First-principles data

Ag₃CuIn₂ (Pm, #6), shear strain of +1.5% between the [001] and [010] directions; HSE06; density of states within about 0.2 eV of the Fermi level: 0.228 states/eV per atom; energy relative to the unstrained cell: 0.492 meV/atom; shear stress: 0.506 GPa
LaAu4In (F-43m), on the lattice of LaCu4In; HSE06; calculated band gap: 0.00 eV
NbZn₂Ga (P4/mmm, #123), -1.5% axial strain in the [100] direction; r2SCAN; volume: 14.9 Å³/atom
Rb₄KAgTe₂H₂ (I4/mmm, #139); r2SCAN; hole mass (harmonic mean over directions): 0.613 m_e
SrTiO₃ (R-3, #148); PBEsol; lowest optical phonon at the zone centre (negative if imaginary): 133.9 cm⁻¹; mean electronic relative permittivity: 4.682; long-wavelength refractive index (mean over directions): 2.164; birefringence (extraordinary less ordinary index): -0.214; vs measured: SrTiO3 (cubic, Pm-3m): refractive index 2.4082 (at 589 nm); SrTiO3 (perovskite, Pm-3m): electronic permittivity 5.2; SrTiO3 (phase not stated): size of the birefringence 0.001 (single crystal, 99% 18O-substituted, ferroelectric, approximate low-temperature maximum, zero field, rotating analyzer)
CaLaPdAg (F-43m, #216); r2SCAN-L; density of states within about 0.2 eV of the Fermi level: 0.670 states/eV per atom; mean Fermi velocity: 5.031 10⁵ m/s
CaIr₂SiGe (I4mm, #107); r2SCAN; resistivity from phonons at 300 K (in the basal plane): 16.22 μΩ cm; resistivity from phonons at 300 K (along c): 9.966 μΩ cm; electron-phonon coupling constant λ: 0.226; electrons' mean free path at 300 K: 14.16 nm
W4SiC2P (P-6m2); PBEsol; volume: 12.6 Å³/atom
Zn6TiO8 (Fm-3m), -1.5% uniaxial strain along [111]; HISS; calculated smallest direct gap: 4.366 eV
Pt3Se4S4 (R3); sX-LDA; calculated band gap: 0.00 eV
β-Ga₂O₃, -2.4% axial strain in the [100] direction; PBEsol; volume: 10.5 Å³/atom; vs measured: unstrained Ga2O3 (C2/m): volume 10.44 Å³/atom (273 K, diffraction)
Ga2SeI4 (I4/mmm); optB88-vdW; formation energy: -0.50 eV/atom
Fe₂Pd₃Cu (P4/mmm, #123), in the unit cell of Fe₂Pd₃Au; r2SCAN (remark: without LO-TO splitting); highest zone-center phonon frequency: 210 cm-1
MoWSi₂C₄ (P3m1, #156); r2SCAN; formation energy: 0.13 eV/atom
Al₂SeS (P2/m, #10); HSE06; calculated smallest direct gap: 2.419 eV
TiMo₂Ga (P4/mmm, #123); PET-OMat-S (machine-learned potential); lowest optical phonon at the zone centre (negative if imaginary): 178.7 cm⁻¹
Ba₂SnPbO₆ (R3, #146); r2SCAN; formation energy: -2.10 eV/atom
ZrTi₂Co₆Sn₃ (Immm, #71); PBEsol; volume: 14.0 Å³/atom
Ag₅Sn (R32, #155); PBEsol; bulk modulus: 108 GPa
NbCu5 (Cmmm); MACE-MPA-0 (machine-learned potential) (remark: without LO-TO splitting); highest zone-center phonon frequency: 231 cm-1
MgCd₂HgSeTe₃ (Cm, #8); HISS+SOC; volume: 32.7 Å³/atom
AuCuGaAl (Cmme, #67); r2SCAN; density of states within about 0.2 eV of the Fermi level: 0.264 states/eV per atom
Pb₇Si₃C₄ (R3m, #160); LDA; density of states within about 0.4 eV of the Fermi level: 0.350 states/eV per atom
GeSb₂STe₃ (R3m, #160); r2SCAN (remark: doubtful: the gap is so narrow that the bands may be inverted); hole mass (harmonic mean over directions): 0.115 m_e